First-principles data

Formula & Symmetry & experiment & Theory & Cell volume per atom [A^3/atom] \\
\hline
cubic NbC & - & volume = 11.16 Å³/atom (diffraction) & B3LYP & 11.4 \\
barium phosphide (Ba$_{5}$P$_{3}$) & P6$_{3}$/mcm & - & r2SCAN+rVV10 & 35.0 \\
intermetallic Ba$_{3}$PdBi & P2$_{1}$/m & - & r2SCAN+rVV10 & 42.1 \\
cesium rubidium manganese hydride (Cs$_{2}$RbMnH$_{6}$) & I4/mmm & - & r²SCAN & 19.1 \\
tetradymite-type Sb$_{2}$Te$_{2}$Se & - & volume = 30.32 Å³/atom (302 K, diffraction) & revTPSS & 30.8 \\
KTeF$_{6}$ & R-3m & - & r²SCAN & 16.0 \\
intermetallic Sr$_{5}$MgZn$_{2}$ & I4/mcm & - & r²SCAN & 38.6 \\
yttrium zirconium oxide (Y$_{6}$ZrO$_{12}$) & R-3 & - & r²SCAN & 13.8 \\
intermetallic Ca$_{8}$ZnAl$_{2}$ & C2/m & - & r²SCAN & 32.1 \\
gallium antimonide (GaSb) & - & - & revTPSS & 28.8 \\
intermetallic Ti$_{5}$CrMn$_{4}$ & P4/mmm & - & r²SCAN & 14.0 \\
cesium lanthanum osmium bromide (Cs$_{2}$La$_{10}$Os$_{2}$Br$_{17}$) & C2/m & - & r2SCAN+rVV10 & 36.5 \\
half-Heusler TiCoSb & F-43m & - & revTPSS & 16.4 \\
CePaN$_{2}$Se & Cm & - & r²SCAN & 20.2 \\
bismuth manganese oxide (BiMnO$_{3}$) & C2/c & - & r2SCAN0 & 12.3 \\
K3Sc2NpSe6 & C2/m & - & r2SCAN+rVV10 & 27.2 \\